Computed values

TiRuCu4 [F-43m] by DFT-HSE06 → volume 12.7 Å^3/atom
IBrCl2 [Cm] by DFT (LDA) → volume 30.4 Å^3/atom
trigonal Mg3Cu2 [P-3m1] by PET-MAD-S 1.6 (machine-learned potential) → volume 17.9 Å^3/atom
reidite-type hafnium(IV) silicate, -2.4% biaxial strain in the (110) plane by MACE-MPA-0 (machine-learned potential) → volume 9.6 Å^3/atom; vs experimental value: unstrained HfSiO4 (I41/amd): volume = 10.73 Å³/atom (diffraction)
tetragonal TiCu3Ga4 [P4/mmm] by DFT-HSE06 → volume 14.2 Å^3/atom
orthorhombic Li2TiO3 (lithium metatitanate) [Cmmm] by TM → volume 9.2 Å^3/atom; vs experimental value: Li2TiO3 (C2/c): volume = 8.86 Å³/atom (diffraction)
rhombohedral NaAg2YCl6 [R-3] by DFT-PBEsol → volume 25.5 Å^3/atom
Ba3Al2MoO9 [P-3m1], at 2 GPa by PET-OMAD-S (machine-learned potential) → volume 12.1 Å^3/atom
orthorhombic Ba3SeTe2 [Immm] by optPBE-vdW → volume 41.8 Å^3/atom
trigonal RbMoSeO6 [P312] by MACE-MPA-0 (machine-learned potential) → volume 17.0 Å^3/atom
rhombohedral Cu3VS3Te [R3m] by MS-B86bl → volume 21.1 Å^3/atom
cubic In4SbP3 [Pm-3m] by SCAN+rVV10 → volume 22.4 Å^3/atom
trigonal Ge2SSeTe2 [P3m1] by BEEF-vdW → volume 26.9 Å^3/atom
rhombohedral InGa4N5 [R3m] by GFN1-xTB (tight binding) → volume 13.7 Å^3/atom
tetragonal TaNb3W2Zn2 [I4mm] by DFT-PBEsol → volume 16.1 Å^3/atom
tetragonal WPtCd [P4/nmm], +3% biaxial strain in the (001) plane by MACE-MPA-0 (machine-learned potential) → volume 17.5 Å^3/atom
tetragonal Ni2CuIn [I-4m2] by BEEF-vdW → volume 13.7 Å^3/atom
rhombohedral CdAl4As4Te [R3m] by DFT (LDA) → volume 24.2 Å^3/atom
orthorhombic Co4Pt [Immm] by DFT-PBEsol → volume 11.5 Å^3/atom
tetragonal Sc5TiIn2N2 [I4/mmm] by PET-OMat-S (machine-learned potential) → volume 17.4 Å^3/atom
InPOTeSe2 [P1] by DFT-r2SCAN → volume 28.0 Å^3/atom
monoclinic Ga2B2NAs3 [Cm] by DFT-HSE06 → volume 15.2 Å^3/atom
Ti5Ge [Cmmm] by DFT (LDA) → volume 15.4 Å^3/atom
tetragonal BaAu2Zn2 [I4/mmm] by r²SCAN+SOC → volume 22.7 Å^3/atom